Formula & Symmetry & System & Theory & Remark & Result & measured \\
\hline
antiperovskite SnCo$_{3}$C & Pm-3m, no. 221 & -2.4% biaxial strain in the (001) plane & DFT-PBEsol & - & density of states within about 0.2 eV of the Fermi energy 0.854 states/eV per atom; spin polarization near E$_{F}$ -0.82 %; largest atomic spin magnetic moment 0.564 Bohr magnetons & - \\
HfWSi$_{4}$ (hafnium tungsten silicide) & Amm2, no. 38 & - & MACE-MPA-0 (machine-learned potential) & - & average volume per atom 15 Å³ per atom & - \\
SnTiBiNaO$_{6}$ & R3, no. 146 & - & DFT-PBEsol & - & average volume per atom 12 Å³ per atom & - \\
ZrSi3O8 & Fmm2 & +3% biaxial strain in the (100) plane, other dimensions held & CHGNet 0.3.0 (machine-learned potential) & - & E$_{strained}$ − E$_{unstrained}$ 23.39 meV/atom; average in-plane stress (tensile positive) 5.804 GPa & - \\
ZrSSe & P3m1, no. 156 & - & rev-vdW-DF2 & - & theoretical direct band gap 1.215 eV & - \\
NiVAs$_{2}$ (nickel vanadium arsenide) & Pmn2$_{1}$, no. 31 & - & WC & - & net magnetization 0.2 μ_B/atom & - \\
Lu-Tl compound LuTl$_{3}$ & Pm-3m, no. 221 & - & rSCAN & - & average volume per atom 26 Å³ per atom & volume 25.18 Å³/atom (diffraction) \\
tetragonal indium monotelluride & - & -2.25% uniaxial strain along [110] & DFT-PBE & doubtful & minimum optical phonon frequency ω$_{min}$ at the Γ point (imaginary modes negative) -79.18 1/cm & - \\
La2TeO6 & R-3 & - & MACE-MPA-0 (machine-learned potential) & - & heat of formation -2.6 eV per atom & - \\
V$_{2}$Te$_{3}$ (vanadium telluride) & R-3, no. 148 & +1% biaxial strain in the (0001) plane & DFT-PBE & - & theoretical band gap 0.0 eV & - \\
NaVO2 & C2/m & - & WC & - & net magnetization 0.0 μ_B/atom & - \\
CdZn$_{2}$O$_{3}$ (cadmium zinc oxide) & Cmc2$_{1}$, no. 36 & -2% biaxial strain in the (001) plane & HSE06@PBE & - & theoretical band gap 1.7 eV & - \\
Ti2WGe6 & C222 & +1.5% biaxial strain in the (001) plane & DFT-r2SCAN & - & cell length a 4.964 Å; unit-cell parameter b 8.606 Å; lattice parameter c 6.670 Å; calculated density 8.337 g/cm3; average distance from each atom to its closest neighbor 2.633 Å; minimum first-shell distance around W 2.653 Å & - \\
ordered Hf$_{0.75}$Ti$_{0.25}$O$_{2}$ & Immm, no. 71 & -3% uniaxial strain along [100] & DFT-PBEsol & - & distance from Ti to its farthest first-shell neighbor 2.020 Å; avg. transverse strain ε$_{T}$ 0.975 % & - \\
GeHf2N4 & P21/m & - & DFT-PBE & doubtful & direction-averaged hole mass m$_{h}$ (harmonic mean) 1.351 m₀ & - \\
Fe2Co2PdNi3 & Pmm2 & - & MACE-MPA-0 (machine-learned potential) & - & VRH shear modulus G 89.24 GPa; Young's modulus (Voigt–Reuss–Hill average) 230.7 GPa & - \\
HfSnS$_{4}$ (hafnium tin sulfide) & P3m1, no. 156 & +1% biaxial strain in the (0001) plane & DFT-r2SCAN & - & theoretical band gap 1.3 eV & - \\
WTaS$_{3}$Se & P3m1, no. 156 & - & rev-vdW-DF2 & - & heat of formation -1.0 eV per atom & - \\
Sc4O3S3 & P2/m & - & DFT-PBE & - & average volume per atom 16 Å³ per atom & - \\
Ti$_{2}$BaSb$_{2}$S & P4/mmm, no. 123 & - & DFT (LDA) & - & density of states within about 0.2 eV of the Fermi energy 1.137 states/eV per atom; largest atomic spin magnetic moment 0.000 Bohr magnetons & - \\
ZrHfCaSrO$_{6}$ & F-43m, no. 216 & - & DFT-r2SCAN & - & heat of formation -3.6 eV per atom & - \\
LaMnSn₂ & Cmcm, No. 63 & - & DFT-PBE & - & heat of formation -0.4 eV per atom & - \\
YSc$_{2}$InN$_{4}$ (yttrium scandium indium nitride) & P2/m, no. 10 & +2.4% biaxial strain in the (001) plane & PET-OMAD-S (machine-learned potential) & - & E$_{strained}$ − E$_{unstrained}$ 16.31 meV/atom; average in-plane stress (tensile positive) 8.717 GPa & - \\
La2Cl3Br3 & P-6 & - & DFT-PBEsol & - & heat of formation -2.3 eV per atom & - \\
PtSn$_{2}$S$_{6}$ (platinum tin sulfide) & - & two-dimensional (2D) nanosheet & revTPSS & doubtful: it includes the strain energy of another functional's geometry & heat of formation -0.5 eV per atom & - \\
ordered In$_{0.5}$Ga$_{0.5}$N & P3m1, no. 156 & -1.5% uniaxial strain along [1-100] & DFT-PBEsol & without LO-TO splitting & maximum zone-center phonon frequency (no LO-TO splitting) 650 1/cm & - \\
In2BP2As & Imm2 & - & PET-OMAD-S (machine-learned potential) & - & elastic Debye temperature θ$_{D}$ 347.8 K & - \\
cadmium chromium sulfide thiospinel & - & spins alternating (001) planes & LAK & - & theoretical band gap 1.9 eV & CdCr2S4 (spinel, Fd-3m): optical gap 1.6 eV (300 K, approximate) \\
ScTaAl$_{2}$As$_{2}$ (scandium tantalum aluminum arsenide) & F222, no. 22 & - & PET-OMAD-S (machine-learned potential) & - & VRH shear modulus G 73.94 GPa; Young's modulus (Voigt–Reuss–Hill average) 183.0 GPa; isotropic Poisson ratio (VRH) 0.237; polycrystalline longitudinal elastic wave velocity v$_{l}$ 5.483 km/s; polycrystalline transverse sound velocity 3.217 km/s; elastic Debye temperature θ$_{D}$ 415.9 K & - \\
CaGd2O4 & Fd-3m & - & PBE+U & - & net magnetization 2.0 μ_B/atom & - \\
Ga$_{6}$AlSb$_{7}$ (gallium aluminum antimonide) & Imm2, no. 44 & - & DFT-PBEsol & - & average volume per atom 29 Å³ per atom & - \\
Pd-Ni compound Pd$_{2}$Ni$_{3}$ & C2/m, no. 12 & no spin & DFT-PBE & doubtful & density of states within about 0.4 eV of the Fermi energy 2.029 states/eV per atom & - \\